Calculated properties

[DFT-r2SCAN] orthorhombic C₃WY₃ (Cmcm): V/N = 17.3 A^3/atom
[DFT-r2SCAN] orthorhombic Rh₃Si₅U₂ (Ibam): V/N = 16.6 A^3/atom
[DFT-r2SCAN] hexagonal HfIn₃Ti₃ (P6₃/m): V/N = 19.8 A^3/atom
[r²SCAN+rVV10] CsTlCu2Se2 (Cmcm): V/N = 28.6 A^3/atom
[r²SCAN+U] monoclinic CaCr₂HK₃O₈ (C2/m): V/N = 15.2 A^3/atom
[DFT-r2SCAN] orthorhombic ordered Fe₂Ga₀.₅Al₂.₅ (Pmmm): V/N = 12.9 A^3/atom
[DFT-r2SCAN] Ca7RuN6 (Pbcn): V/N = 16.0 A^3/atom
[DFT-r2SCAN] hexagonal As₄BaPd₆ (P-6m2): V/N = 17.7 A^3/atom
[r²SCAN+U] monoclinic BaCa₂F₈V (P2/m): V/N = 14.6 A^3/atom
[DFT-r2SCAN] rhombohedral Fe₁₇Gd₂N₃ (R-3m): V/N = 12.6 A^3/atom
[DFT-r2SCAN] hexagonal CaCo₂Ga (P6₃/mmc): V/N = 18.8 A^3/atom
[DFT-r2SCAN] Ti4MoCu (P4/mmm): V/N = 15.7 A^3/atom
[DFT-r2SCAN] tetragonal GaRu₂Sc (P4/mmm): V/N = 15.0 A^3/atom
[DFT-r2SCAN] tetragonal CaGa₂Pd₄ (P4₂/mnm): V/N = 17.2 A^3/atom
[r²SCAN+rVV10] monoclinic BaS₄Sb₂ (P2₁/c): V/N = 26.5 A^3/atom [measured: volume 26.58 Å³/atom (diffraction)]
[r²SCAN+rVV10] C18H10Br2N2O4 (P21/c): V/N = 10.5 A^3/atom [measured: volume 11.16 Å³/atom (300 K, diffraction)]
[DFT-r2SCAN] V5W4Fe (P4/mmm): V/N = 14.1 A^3/atom
[DFT-r2SCAN] NbMo2Cr (F-43m): V/N = 15.2 A^3/atom
[DFT-r2SCAN] hexagonal Rh₃SbY₂ (P6₃/mmc): V/N = 18.9 A^3/atom
[DFT-r2SCAN] orthorhombic Au₅Zn₆ (Immm): V/N = 16.3 A^3/atom
[r²SCAN+rVV10] trigonal AsCl₆CsMg (P312): V/N = 31.2 A^3/atom
[DFT-r2SCAN] orthorhombic Mg₆Sc₅Zr (Cmmm): V/N = 23.0 A^3/atom
[r²SCAN+U] monoclinic Na₅O₅U (C2/m): V/N = 14.2 A^3/atom
[DFT-r2SCAN] Ca3Ce2HfN6 (C2/m): V/N = 14.7 A^3/atom
[r²SCAN+rVV10] trigonal K₂O₆Sb₂Th (P-3m1): V/N = 21.0 A^3/atom
[r²SCAN+rVV10] tetragonal ordered Cs₀.₈Rb₀.₂Cl (I4/mmm): V/N = 40.3 A^3/atom
[r²SCAN+rVV10] Rb2YbMgBi2 (P-4m2): V/N = 38.1 A^3/atom
[DFT-r2SCAN] Li4PdSnO6 (C2): V/N = 9.5 A^3/atom
[r²SCAN+rVV10] monoclinic CsFeLaS₃ (P2₁/m): V/N = 30.4 A^3/atom
[DFT-r2SCAN] rhombohedral Hf₃Na₄S₈U (R-3m): V/N = 20.3 A^3/atom
[DFT-r2SCAN] LaPO4 (Cmcm): V/N = 14.0 A^3/atom [measured: LaPO4 (P21/c): volume 12.79 Å³/atom (diffraction)]
[DFT-r2SCAN] cubic HoIn₃ (Pm-3m): V/N = 24.2 A^3/atom [measured: volume 23.86 Å³/atom (diffraction)]